Task: estimate the PET-OMAD-S (machine-learned potential) result for tetragonal Mg2Cu2SnSb (#115).
Answer: cell volume per atom 19 Å3/atom

Q: What does DFT (r2SCAN) give for hexagonal Si3N (#182)?
A: The average DOS within approximately ±0.2 eV of the Fermi level is 0.411 states/eV per atom.

Task: estimate the DD-RSH-CAM result for monoclinic K2H2Te (#15).
Answer: calculated direct band gap 5.272 eV

Q: What does LAK give for trigonal SnGeSiO6 (#149)?
A: The calculated band gap is 3.1 eV.

Q: What does TM give for KInF2Cl2 (P4/mmm)?
A: The cell volume per atom is 24 Å3/atom.

Q: What does DFT (LDA) give for tetragonal IrSi2 (#140)?
A: The calculated band gap is 0.0 eV.

Q: What does SevenNet-l3i5 (machine-learned potential) give for orthorhombic Cu2CdSiS2Se2 (#42)?
A: The cell volume per atom is 21 Å3/atom.

Task: estimate the DFT (r2SCAN) result for cubic Mg3NBi (#221) (at 15 GPa).
Answer: a 4.191 angstrom, ρ 6.675 g/cm3, mean nearest-neighbor separation 2.269 angstrom, minimum distance from Bi to its nearest neighbors 2.963 angstrom, d_max from Bi to its first coordination shell 2.963 angstrom and volume change -12.84 %

In experiments on unstrained CrSiTe3 (layered rhombohedral R-3), the band gap is 0.4 eV (single crystal, 300 K, UV-visible absorption).
Q: What does HISS give for rhombohedral chromium silicon tritelluride (#148) (uniaxial strain ε = +0.8% along [1-100])?
A: The calculated band gap is 1.0 eV.

Task: estimate the evGW0@r2SCAN result for tetragonal ordered Mg0.5Zn0.5SnAs2 (#82).
Answer: calculated band gap 1.0 eV

Task: estimate the PET-OMAD-S (machine-learned potential) result for BaAl2PtSi (I4mm).
Answer: lowest q = 0 optical phonon frequency ν_opt (minus sign if imaginary) 99.76 cm⁻¹

Q: What does DFT-PBEsol give for rhombohedral HgIn4As4Te (#160)?
A: The formation energy is -0.2 eV/atom.

Q: What does DFT (r2SCAN) give for tetragonal AgAuGa2Se4 (#82) (remark: doubtful: the gap is so narrow that the bands may be inverted)?
A: The average electron effective mass is 0.04 m0.

Q: What does DFT-PBEsol give for NaLiH2S2 (C2)?
A: The a is 5.693 angstrom, the lattice constant b is 5.670 angstrom, the lattice parameter c is 6.695 angstrom, the ρ is 1.480 g/cm3, the mean nearest-neighbor separation is 1.784 angstrom and the conventional-cell β is 94.10 °.

Q: What does DFT (LDA) give for rhombohedral Hf3ON (#160)?
A: The average DOS within approximately ±0.2 eV of the Fermi level is 0.362 states/eV per atom.

Task: estimate the DFT-PBEsol result for BaSr5SSe3Te2 (Cm) (-1.6% uniaxial strain along [100]).
Answer: cell volume per atom 32 Å3/atom

Q: What does DFT (LDA) give for tetragonal ordered Nb0.25Ta0.75 (#123)?
A: The average DOS within approximately ±0.2 eV of the Fermi level is 1.362 states/eV per atom, the mean Fermi velocity ⟨v_F⟩ is 5.263 10⁵ m/s, the Voigt–Reuss–Hill shear modulus is 60.89 GPa, the isotropic Young's modulus in the Voigt–Reuss–Hill (VRH) scheme is 166.6 GPa, the elastic modulus C11 is 288.4 GPa and the elastic modulus C12 is 175.5 GPa.

Task: estimate the DFT (r2SCAN) result for BaCaPBr (R3m).
Answer: formation energy -1.8 eV/atom

When Ba2LaRuO6 (P-1) is measured, the ordered moment is 1.96 μB (powder, for Ru, neutron diffraction).
Task: estimate the DFT (LDA) result for triclinic Ba2LaRuO6 (#2) (remark: not the ground state).
Answer: largest atomic spin magnetic moment 1.848 Bohr magnetons

Q: What does DFT-PBEsol give for ScIrRhGa (F-43m)?
A: The cell volume per atom is 15 Å3/atom.

Q: What does DFT-PBEsol give for monoclinic AgAlSeS (#9)?
A: The average electron effective mass is 0.16 m0.

Q: What does DFT-PBEsol give for hexagonal ZrAuAl (#186) (in the ZrAuGa lattice)?
A: The average DOS within approximately ±0.2 eV of the Fermi level is 0.305 states/eV per atom, the directionally averaged bare plasma frequency is 2.330 eV, the in-plane Drude plasma frequency is 2.498 eV, the bare c-axis plasma frequency ω_p,c is 1.951 eV, the directionally averaged resistivity–mean free path product is 34.17 10⁻¹⁶ Ω m² and the basal-plane resistivity scaling figure of merit (ρ_0λ) is 32.95 10⁻¹⁶ Ω m².

Q: What does HSEsol give for SrRuTeO6 (P312) (-0.8% uniaxial strain along [0001])?
A: The magnetization M is 0.2 μB per atom.

Q: What does hybrid DFT (HSE06) give for CaSnC4N4S4 (C2)?
A: The lowest q = 0 optical phonon frequency ν_opt (minus sign if imaginary) is -32.41 cm⁻¹.